{"compound": "brannerite-type cobalt(II) metavanadate", "method": "r2SCAN+U", "formation energy of a surface O vacancy [eV]": 1.98}
{"compound": "Ruddlesden-Popper Fe2O6Sr3", "method": "r²SCAN", "ΔE_f [eV atom⁻¹]": -2.5, "measured": "formation enthalpy = -684.6 kcal/mol (298 K)"}
{"compound": "Magnéli phase O13V7", "method": "r2SCAN+U", "gravimetric capacity when filled with Li [mAh/g]": 24}
{"compound": "CNb2S2", "space_group": "R-3m, No. 166", "system": "(0001) surface plane", "method": "r2SCAN+D4", "γ_surf [J m⁻²]": 0.2}
{"compound": "tetragonal moly disilicide", "system": "(110) surface plane", "method": "r2SCAN+rVV10", "γ_surf [J m⁻²]": 2.6}
{"compound": "intermetallic LaMg4Ir", "space_group": "P-62m, No. 189", "method": "r²SCAN", "D_calc [g/cm³]": 5.17, "decomposition energy ΔE_d (compound minus competing phases) [meV per atom]": 56, "atomization energy per atom [eV atom⁻¹]": 3.28, "electronic DOS g(E_F) [per eV per atom]": 0.73}
{"compound": "CN3Ti4", "space_group": "R-3m, No. 166", "system": "Cu at infinite dilution", "method": "r²SCAN", "enthalpy of solution of Cu [eV]": 2.53, "solution enthalpy ΔH_sol of Cu at the solid solubility limit [eV]": 2.53, "volume change per Cu solute atom [Å^3]": 0.7, "solution enthalpy difference (at saturation minus from the element) [eV]": 0.00}
{"compound": "intermetallic CaCu4Ga2", "space_group": "I4/mmm, No. 139", "method": "r²SCAN", "G [GPa]": 40, "elastic modulus (E) [GPa]": 106}
{"compound": "bismuth telluride Bi8Te3", "space_group": "R-3m, No. 166", "method": "r2SCAN+rVV10", "minimum anti-site pair energy [eV]": 0.11}
{"compound": "CuInGeSe4", "space_group": "I-4", "method": "r²SCAN", "electronic contribution to the dielectric constant from r2SCAN": 8.48}
{"compound": "ErVO4", "space_group": "I41/a", "method": "the study of doping limits (r2SCAN, against HSE06's band edges)", "n-type Fermi-level limit below E_C [eV]": -0.31, "p-type Fermi level limit above E_v [eV]": 1.23, "lower of the two doping limits, each measured into the gap from its band edge [eV]": -0.31}
{"compound": "CsTeF5 (caesium pentafluorotellurate(IV))", "space_group": "Pbcm, No. 57", "method": "r2SCAN+rVV10", "magnetization M [μ_B/atom]": 0.0}
{"compound": "Mg3NF3", "space_group": "Pm-3m", "method": "r2SCAN+rVV10", "magnetization M [μ_B/atom]": 0.0}
{"compound": "fluorite-type magnesium difluoride", "method": "r²SCAN", "theoretical VBM–CBM gap [eV]": 7.3, "measured": "MgF2 (P42/mnm): band gap = 12.4 eV (reflectance)"}
{"compound": "B3InO6", "space_group": "P63mc, No. 186", "method": "r²SCAN", "magnetization M [μ_B/atom]": 0.0}
{"compound": "intermetallic YCuPb", "space_group": "P63mc, No. 186", "method": "r²SCAN", "magnetization M [μ_B/atom]": 0.0}